Calculated properties

Formula & Symmetry & System & experiment & Theory & Result \\
\hline
ruthenium hafnium germanide (Ru2HfGe) & Fm-3m & - & - & DFT-HSE06 & net magnetic moment μ 0.00 μB per atom \\
actinium palladium iodide (Ac6PdI10) & P-1 & - & - & r2SCAN+rVV10 & density 5.85 g/cc; energy relative to the most stable decomposition products 50 meV atom⁻¹; cohesive energy E_c 3.95 eV atom⁻¹ \\
Mn2Co2Ni2SnGe & P-4m2 & (112) surface plane & - & RPBE & DFT-RPBE adsorption energy E_ad of molecularly adsorbed CO -1.64 eV \\
Ba4Sb2O & I4mm & - & - & DFT-r2SCAN & density 5.23 g/cc; energy relative to the most stable decomposition products -60 meV atom⁻¹; cohesive energy E_c 4.09 eV atom⁻¹ \\
Tl5Te3 & I4/mcm & - & - & r2SCAN+rVV10 & net magnetic moment μ 0.00 μB per atom \\
rubidium lanthanum iridium oxide (Rb3LaIrO6) & R-3c & - & - & a learned potential, on slabs that it relaxed and DFT didn't & Wulff-averaged surface energy from slabs optimized by a machine learning interatomic potential without DFT relaxation 0.51 J/m2; percentage area of the dominant form in the equilibrium habit, from slabs optimised with a machine-learned interatomic potential and not DFT 71 %; flatness of the Wulff polyhedron based on surface slabs relaxed only with a machine-learned force field 1; elongation of the equilibrium crystal shape from slabs relaxed with a machine-learned potential rather than DFT 2.5; equilibrium morphology sphericity (slabs optimised by ML potential, not by DFT) 0.84 \\
ZnTe & F-43m & neutral Zn vacancy & - & r2SCAN+rVV10 & vacancy-induced change in total magnetic moment 0.00 Bohr magnetons \\
Mg7Cd8Zn16SnTe32 & Cm & - & - & HSEsol & theoretical E_g 2.00 eV \\
Al2Si2O7 & C2/c & - & - & DD-RSH-CAM & theoretical E_g 9.69 eV \\
Cs11La13N2S23 & Pm & - & - & DFT-r2SCAN & high-frequency dielectric constant ε_∞ (r2SCAN) 4.68 \\
rhodium tin chloride (RhSnCl5) & P212121 & (110) surface plane & - & DFT-r2SCAN & E_surf 0.02 J/m2 \\
gold & P63/mmc & - & Au (Fm-3m): cohesive energy = 92 kcal/mol (at 0 K); Au (ccp, Fm-3m): density = 19.32 g/cm³ (293 K) & r2SCAN+rVV10 & density 18.98 g/cc; energy relative to the most stable decomposition products 0 meV atom⁻¹; cohesive energy E_c 3.81 eV atom⁻¹; electronic density of states at the Fermi level N(E_F) 0.27 per eV per atom \\
vanadium manganese silicide (V3Mn5Si16) & I4/mmm & As at infinite dilution & - & DFT-r2SCAN & E_sol(As) 0.87 eV; arsenic solution energy E_sol at saturation 1.12 eV; lattice volume change per dissolved arsenic atom 3.8 Å^3; heat of solution at saturation minus that from the element 0.25 eV \\
L10 CuAu & P4/mmm & (100) surface plane & - & DFT-r2SCAN & WF 4.67 eV \\
YPtSb & F-43m & - & - & r2SCAN+rVV10 & formation energy from the elements -1.34 eV atom⁻¹ \\
scandium zirconium carbide (ScZr5C6) & C2/m & - & - & DFT-r2SCAN & shear modulus μ 153 GPa; modulus of elasticity in tension 371 GPa \\
ordered BeTe0.25S0.75 & Pmn21 & - & - & DFT-r2SCAN & formation energy from the elements -0.96 eV atom⁻¹ \\
dibismuth tetroxide & C2/c & - & band gap = 2.0 eV (powder) & DFT-HSE06 & theoretical E_g 2.25 eV \\
AuSc31Se32S16 & C2/m & - & - & r2SCANh & formation energy from the elements -2.02 eV atom⁻¹ \\
Ag2Nb3O7F3 & P21 & - & - & DFT-r2SCAN & shear modulus μ 30 GPa; modulus of elasticity in tension 76 GPa \\
chromium rhodium telluride (CrRh2Te4) & C2/m & - & - & DFT-r2SCAN & theoretical E_g 0.00 eV \\
hafnium tin oxide (HfSn4O6) & P-421c & - & - & DFT-HSE06 & theoretical smallest direct band-gap energy E_g,dir 3.14 eV \\
thorium titanium nitride (Th3TiN4) & Pmmm & - & - & DFT-r2SCAN & density 10.57 g/cc; energy relative to the most stable decomposition products 56 meV atom⁻¹; cohesive energy E_c 6.93 eV atom⁻¹; electronic density of states at the Fermi level N(E_F) 0.39 per eV per atom \\
Zr-In-Al compound ZrInAl2 & I4/mmm & - & - & DFT-r2SCAN & K_0 101 GPa \\